DFT results

Task: estimate the r2SCAN+D3(BJ) result for CaS3 (space group Aea2).
Answer: effective mass of electrons 0.75 m_0

Q: What does MACE-MPA-0 (machine-learned potential) give for Ni2RhTa (space group I4/mmm)?
A: The compression modulus is 247 GPa.

Q: What does PET-OMat-S (machine-learned potential) give for HfSn3O8 (space group Immm)?
A: The average volume per atom is 13 Å³/atom.

Q: What does DFT (PBEsol) give for Ni3Ti (space group Fmmm) (remark: doubtful: it relaxed to a cell whose proportions differ from the given one's by over 8%)?
A: The average volume per atom is 11 Å³/atom.
When Ni3Ti (P63/mmc) is measured, the volume is 11.67 Å³/atom (diffraction).

Task: estimate the rVV10 result for PtHfS4 (space group P-3m1) (+2% biaxial strain in the (0001) plane).
Answer: calculated minimum vertical band gap 1.194 eV

Q: What does DFT (r2SCAN) give for CuTaGe (space group P63/mmc)?
A: The density ρ is 12.01 g/cm^3, the mean nearest-neighbour (NN) spacing is 2.550 Å, the a-axis length is 4.186 Å, the c lattice constant is 5.779 Å and the average of the 12 shortest interatomic distances from the Ta site is 2.816 Å.

Task: estimate the PET-OMAD-S (machine-learned potential) result for SiC (space group P3m1) (-1.5% uniaxial strain along [11-20]).
Answer: elastic strain energy 3.278 meV atom⁻¹ and tension-positive uniaxial stress -6.785 GPa

Q: What does hybrid DFT (HSE06) give for LuLi2GaS4 (space group I-4)?
A: The formation enthalpy is -1.5 eV/atom.

Q: What does DFT (r2SCAN) give for Zn2CdMgS4 (space group Cm) (+2.4% biaxial strain in the (001) plane)?
A: The a-axis length is 13.37 Å, the b is 4.022 Å, the c lattice constant is 6.718 Å, the density ρ is 3.713 g/cm^3, the mean nearest-neighbour (NN) spacing is 2.389 Å and the shortest Cd nearest-neighbour distance is 2.532 Å.

Q: What does PET-OMat-S (machine-learned potential) give for ordered Ti0.5Hf0.5Ga3 (space group P4/mmm)?
A: The Hill shear modulus is 35.31 GPa, the E_VRH is 93.46 GPa, the C11 is 134.2 GPa, the C12 is 66.78 GPa, the C13 is 66.23 GPa and the C33 is 127.5 GPa.

Task: estimate the PET-OMat-S (machine-learned potential) result for ZnCdSb4 (space group Pc).
Answer: average volume per atom 35 Å³/atom

Task: estimate the PET-MAD-S 1.6 (machine-learned potential) result for Ga3B2As5 (space group I-4m2).
Answer: average volume per atom 19 Å³/atom

Task: estimate the PET-OMat-S (machine-learned potential) result for Rb2CdGeSe4 (space group I-42m).
Answer: Hill shear modulus 8.21 GPa, E_VRH 21.30 GPa, C11 29.25 GPa, C12 9.43 GPa, C13 6.41 GPa and C33 61.21 GPa

Q: What does DFT (r2SCAN) give for rhombohedral Al4C3 (-2.4% uniaxial strain along [11-20]) (remark: without LO-TO splitting)?
A: The maximum zone-center phonon frequency (no LO-TO splitting) is 885 cm-1.
When unstrained Al4C3 (R-3m) is measured, the highest zone-centre phonon is 864.4 cm⁻¹ (powder, Raman).

Q: What does vdW-DF3-opt1 give for ZnSr3N2O (space group P4/mmm)?
A: The average volume per atom is 18 Å³/atom.

Q: What does GAM give for NaHgSbSe4 (space group I-4) (remark: doubtful: it includes the strain energy of another functional's geometry)?
A: The formation enthalpy is -0.3 eV/atom.

Task: estimate the DFT (r2SCAN) result for K3Cs5S2Se2 (space group Cm).
Answer: frequency of the highest optical mode at Γ in the computed cell 173.9 cm-1 and E_mix (ref. Cs4SSe and K4SSe, both R-3m) 30.95 meV atom⁻¹

Q: What does MS-B86bl give for BiInY6O2 (space group Fm-3m)?
A: The DOS near EF (about ±0.4 eV) is 0.855 states/eV per atom and the E_mix (ref. Y3InO and Y3BiO, both Pm-3m) is 3.690 meV atom⁻¹.

Q: What does MACE-MPA-0 (machine-learned potential) give for ZnHgCd2Se4 (space group Pmm2)?
A: The average volume per atom is 29 Å³/atom.

Q: What does DFT (PBEsol) give for PdNiCl6 (space group R-3) (remark: not the ground state)?
A: The total magnetic moment per atom is 0.2 μB per atom.

Task: estimate the DFT (PBEsol) result for In2La2Si3Ge (space group P3m1).
Answer: DOS near EF (about ±0.4 eV) 0.394 states/eV per atom, Hill shear modulus 30.72 GPa, E_VRH 80.36 GPa, frequency of the highest optical mode at Γ in the computed cell 302.6 cm-1, E_mix (ref. LaInSi2 and LaInGe2, both P-3m1) 19.76 meV atom⁻¹ and Poisson's ratio (Hill) 0.308

Task: estimate the DFT (r2SCAN) result for MgSn2O3 (space group Pmm2).
Answer: density ρ 4.535 g/cm^3, mean nearest-neighbour (NN) spacing 2.019 Å, a-axis length 3.254 Å, b 13.97 Å, c lattice constant 4.988 Å and average of the 4 shortest interatomic distances from the Sn site 2.463 Å

Task: estimate the HSE06+D3 result for Ga2TeSe (space group R3m) (+3% biaxial strain in the (0001) plane, other dimensions held).
Answer: mean nearest-neighbour (NN) spacing 2.530 Å, shortest Se nearest-neighbour distance 2.552 Å and distance from Se to its farthest first-shell neighbor 2.552 Å

Q: What does OFR2 give for Mo2GaC MAX phase (space group P63/mmc)?
A: The DOS near EF (about ±0.2 eV) is 0.569 states/eV per atom.